Formula  Space group  System  Theory  Result  measured
Zr2CoNi  Amm2  -2% uniaxial strain along [001]  r2SCAN  lattice parameter a 4.088 Å; b 3.266 Å; unit-cell parameter c 9.715 Å; calculated density 7.682 g cm⁻³; average nearest-neighbour interatomic distance 2.641 Å; minimum distance from Zr to its nearest neighbors 2.658 Å  -
BaMg₂LaFe  P4/mmm  chemically ordered, P4/mmm  r2SCAN  lattice parameter a 5.399 Å; unit-cell parameter c 4.852 Å; calculated density 4.470 g cm⁻³; average nearest-neighbour interatomic distance 2.776 Å  -
CsCrTe₂  R3m  (0001) plane strained biaxially by -0.5%  PBEsol  lattice parameter a 4.105 Å; unit-cell parameter c 25.38 Å; calculated density 5.919 g cm⁻³; average nearest-neighbour interatomic distance 2.979 Å; minimum distance from Te to its nearest neighbors 2.743 Å; longest Te bond length in the first coordination shell 2.751 Å  -
IrCuAl₂  Cmme  -  r2SCAN  lattice parameter a 5.072 Å; b 8.055 Å; unit-cell parameter c 5.203 Å; calculated density 9.677 g cm⁻³; average nearest-neighbour interatomic distance 2.543 Å; minimum distance from Al to its nearest neighbors 2.536 Å  a = 5.065 Å (X-ray powder diffraction, on the paper's own axes)
RuCo₂CuAl₄  I4/mmm  -  r2SCAN  lattice parameter a 3.945 Å; unit-cell parameter c 12.51 Å; calculated density 6.659 g cm⁻³; average nearest-neighbour interatomic distance 2.455 Å; minimum distance from Co to its nearest neighbors 2.411 Å; longest Co bond length in the first coordination shell 2.491 Å  -
Ga₅P₃Se₃  Pmm2  -  r2SCAN  lattice parameter a 3.861 Å; b 11.58 Å; unit-cell parameter c 5.507 Å; calculated density 4.575 g cm⁻³; average nearest-neighbour interatomic distance 2.368 Å  -
SrSnF₆  R3̄  -  PBEsol  lattice parameter a 6.178 Å; unit-cell parameter c 15.16 Å; calculated density 3.185 g cm⁻³; average nearest-neighbour interatomic distance 2.034 Å  -
NbPdSi  Pnma  -1% uniaxial strain along [100]  r2SCAN  lattice parameter a 6.400 Å; b 3.772 Å; unit-cell parameter c 7.460 Å; calculated density 8.387 g cm⁻³; average nearest-neighbour interatomic distance 2.507 Å; minimum distance from Si to its nearest neighbors 2.419 Å  NbPdSi (Pnma): a = 6.43, b = 3.767, c = 7.444 Å (Guinier powder X-ray diffraction, on the paper's own axes)
Cu₆Ge  R3̄m  at 6 GPa  r2SCAN  lattice parameter a 4.029 Å; unit-cell parameter c 17.31 Å; calculated density 9.292 g cm⁻³; average nearest-neighbour interatomic distance 2.442 Å; minimum distance from Ge to its nearest neighbors 2.470 Å; longest Ge bond length in the first coordination shell 2.477 Å  -
SnGe₅SeTe₅  Cm  -  r2SCAN  lattice parameter a 23.30 Å; b 4.196 Å; unit-cell parameter c 7.270 Å; calculated density 5.885 g cm⁻³; average nearest-neighbour interatomic distance 2.775 Å; lattice angle β of the conventional cell 107.8 degrees  -
ZnHg₃STe₃  Pmm2  -  PBEsol  lattice parameter a 4.373 Å; b 8.900 Å; unit-cell parameter c 6.207 Å; calculated density 7.437 g cm⁻³; average nearest-neighbour interatomic distance 2.615 Å  -
TiW₂CrN₄  P3m1  -  r2SCAN  lattice parameter a 2.838 Å; unit-cell parameter c 22.06 Å; calculated density 11.30 g cm⁻³; average nearest-neighbour interatomic distance 2.122 Å; minimum distance from Cr to its nearest neighbors 2.036 Å; longest Cr bond length in the first coordination shell 2.124 Å  -
CrFCl2  Immm  -  r2SCAN+rVV10  lattice parameter a 3.379 Å; b 3.834 Å; unit-cell parameter c 11.51 Å; calculated density 3.161 g cm⁻³; average nearest-neighbour interatomic distance 2.128 Å; minimum distance from Cr to its nearest neighbors 1.917 Å  -
Cs₂PbGe₂Te₄  C2/m  -  r2SCAN  lattice parameter a 18.57 Å; b 4.320 Å; unit-cell parameter c 9.580 Å; calculated density 5.480 g cm⁻³; average nearest-neighbour interatomic distance 3.039 Å; lattice angle β of the conventional cell 117.1 degrees  -
CsPbInCl₆  P312  (0001) plane strained biaxially by +1.5%  HSE06  lattice parameter a 7.320 Å; unit-cell parameter c 7.364 Å; calculated density 3.244 g cm⁻³; average nearest-neighbour interatomic distance 2.696 Å; minimum distance from Cl to its nearest neighbors 2.543 Å; longest Cl bond length in the first coordination shell 2.543 Å  -
ScPdCu₃Ni  R3m  (0001) plane strained biaxially by +1.5%  r2SCAN  lattice parameter a 4.885 Å; unit-cell parameter c 11.72 Å; calculated density 8.241 g cm⁻³; average nearest-neighbour interatomic distance 2.544 Å; minimum distance from Sc to its nearest neighbors 2.807 Å; longest Sc bond length in the first coordination shell 2.983 Å  -